* Mn7SrO12 in Im-3: DFT-r2SCAN largest atomic moment 3.37 μB, magnetisation 1.56 T, size of the spin polarisation at Fermi level 100 %
* GaCo8Hf3 in R3m: DFT-r2SCAN (remark: the magnetic order is undecided) largest atomic moment 1.48 μB, magnetisation 0.68 T, size of the spin polarisation at Fermi level 57 %, lead of parallel spins over the best other order 45 meV per magnetic atom
* Mn2CaGe2 in I4/mmm: DFT-r2SCAN largest atomic moment 3.68 μB, magnetisation 0.00 T, size of the spin polarisation at Fermi level 0.00 %, lead of parallel spins over the best other order -185.4 meV per magnetic atom [experimental value: ordered moment 2.67 μB (for Mn, 2 K, neutron powder diffraction)]
* SnMnCo2 in F-43m: DFT-r2SCAN largest atomic moment 3.53 μB, magnetisation 1.44 T, size of the spin polarisation at Fermi level 62 %, lead of parallel spins over the best other order 58 meV per magnetic atom [experimental value: SnMnCo2 (Fm-3m): saturation magnetisation 0.993 T (298 K, effective magnetisation, includes small anisotropy contribution; 100 nm film, ferromagnetic resonance); SnMnCo2 (L2_1, Fm-3m): ordered moment 4 μB (for Mn)]
* InTi6Sb in Amm2: DFT-r2SCAN largest atomic moment 0.94 μB, magnetisation 0.00 T, size of the spin polarisation at Fermi level 0.00 %, lead of parallel spins over the best other order -35 meV per magnetic atom
* MnCuO2 in C2/m: r2SCAN+U+rVV10 largest atomic moment 3.34 μB, magnetisation 0.00 T, lead of parallel spins over the best other order -32 meV per magnetic atom [experimental value: ordered moment 3.03 μB (for Mn, 4 K, neutron powder diffraction)]
* Al9Co2Sc3 in Immm: DFT-r2SCAN largest atomic moment 0.72 μB, magnetisation 0.00 T, size of the spin polarisation at Fermi level 0.00 %, lead of parallel spins over the best other order -11 meV per magnetic atom
* VNb3O8 in Cm: DFT-r2SCAN largest atomic moment 1.79 μB, magnetisation 0.00 T, lead of parallel spins over the best other order -14 meV per magnetic atom
* Cu3Ru4O12 in Im-3: DFT-r2SCAN largest atomic moment 1.13 μB, magnetisation 0.41 T, size of the spin polarisation at Fermi level 97 %, lead of parallel spins over the best other order 28 meV per magnetic atom
* Ca2BiMnO6 in Cmc21: DFT-HSE06 (remark: the magnetic order is undecided) largest atomic moment 1.55 μB, magnetisation 0.16 T, lead of parallel spins over the best other order 0.0 meV per magnetic atom
* V4SiSe4S4 in F-43m: DFT-r2SCAN (remark: the magnetic order is undecided) largest atomic moment 1.35 μB, magnetisation 0.00 T
* Cr2Ga in I4/mmm: DFT-r2SCAN largest atomic moment 2.63 μB, magnetisation 0.00 T, size of the spin polarisation at Fermi level 0.00 %, lead of parallel spins over the best other order -309 meV per magnetic atom
* CrNiAs2 in Pnnm: DFT-r2SCAN largest atomic moment 2.74 μB, magnetisation 0.00 T, size of the spin polarisation at Fermi level 0.00 %, lead of parallel spins over the best other order -11 meV per magnetic atom
* Pd13Ni2 in P-1: DFT-r2SCAN largest atomic moment 1.26 μB, magnetisation 0.36 T, size of the spin polarisation at Fermi level 72 %, lead of parallel spins over the best other order 68 meV per magnetic atom
* IrNi2Eu2 in Immm: DFT-r2SCAN largest atomic moment 6.73 μB, magnetisation 1.65 T, size of the spin polarisation at Fermi level 63 %, lead of parallel spins over the best other order 38 meV per magnetic atom
* ZnMnSb in P2_1/m: DFT-r2SCAN largest atomic moment 3.66 μB, magnetisation 0.00 T, size of the spin polarisation at Fermi level 0.00 %, lead of parallel spins over the best other order -20 meV per magnetic atom
* ZnCoSc2 in P4/mmm: DFT-r2SCAN largest atomic moment 1.39 μB, magnetisation 0.00 T, size of the spin polarisation at Fermi level 0.00 %, lead of parallel spins over the best other order -12 meV per magnetic atom
* CoBa2O4 in Pnma: DFT-r2SCAN largest atomic moment 2.90 μB, magnetisation 0.00 T, lead of parallel spins over the best other order -19 meV per magnetic atom [experimental value: CoBa2O4 (P21/c): ordered moment 2.69 μB (for Co, at 5 K, by neutron diffraction, on a single crystal)]
* TiCr3Mg2S8 in R-3m: DFT-r2SCAN largest atomic moment 2.83 μB, magnetisation 0.43 T, lead of parallel spins over the best other order 9 meV per magnetic atom
* V2AgO6 in P-1: DFT-HSE06 (remark: the magnetic order is undecided) largest atomic moment 0.54 μB, magnetisation 0.09 T
* Al8Fe4Zr in I4/mmm: DFT-r2SCAN largest atomic moment 1.89 μB, magnetisation 0.40 T, size of the spin polarisation at Fermi level 8 %, lead of parallel spins over the best other order 14 meV per magnetic atom
* Co5Ti3 in Im-3m: DFT-r2SCAN largest atomic moment 1.90 μB, magnetisation 0.57 T, size of the spin polarisation at Fermi level 63 %, lead of parallel spins over the best other order 27 meV per magnetic atom
* CoNi5S8 in F-43m: DFT-r2SCAN largest atomic moment 1.81 μB, magnetisation 0.03 T, size of the spin polarisation at Fermi level 52 %, lead of parallel spins over the best other order 40 meV per magnetic atom
* Co3Mn4 in I4/mmm: DFT-r2SCAN largest atomic moment 3.28 μB, magnetisation 0.00 T, size of the spin polarisation at Fermi level 0.00 %, lead of parallel spins over the best other order -80 meV per magnetic atom
* Cu2LiO2 in Pnma: DFT-r2SCAN largest atomic moment 0.61 μB, magnetisation 0.00 T, lead of parallel spins over the best other order -6 meV per magnetic atom [experimental value: ordered moment 0.85 μB (for Cu, give or take 0.15, the largest in an elliptical helix, the least 0.45 μB, at 12 K, by NMR and neutron diffraction, on a single crystal)]
* GdNaCl4 in P-1: r2SCAN+rVV10 (remark: the magnetic order is undecided) largest atomic moment 6.94 μB, magnetisation 0.00 T, lead of parallel spins over the best other order 0.0 meV per magnetic atom
* CoGa2O4 in Fd-3m: DFT-r2SCAN largest atomic moment 2.45 μB, magnetisation 0.00 T, lead of parallel spins over the best other order -14 meV per magnetic atom
* AgLi2F4 in C2/c: DFT-r2SCAN largest atomic moment 0.57 μB, magnetisation 0.00 T, lead of parallel spins over the best other order -3 meV per magnetic atom
* CuC6H10O4N2·2H2O in P2_1: r2SCAN+rVV10 largest atomic moment 0.65 μB, magnetisation 0.00 T, lead of parallel spins over the best other order -1 meV per magnetic atom
* 6H-MoCr2Ba3O9: DFT-r2SCAN largest atomic moment 2.22 μB, magnetisation 0.00 T, lead of parallel spins over the best other order -99 meV per magnetic atom
* CrAlFeO4 in Imma: DFT-HSE06 largest atomic moment 3.31 μB, magnetisation 0.17 T, lead of parallel spins over the best other order -34 meV per magnetic atom
* RhNi4 in I4/mmm: DFT-r2SCAN largest atomic moment 0.87 μB, magnetisation 0.81 T, size of the spin polarisation at Fermi level 70 %, lead of parallel spins over the best other order 35 meV per magnetic atom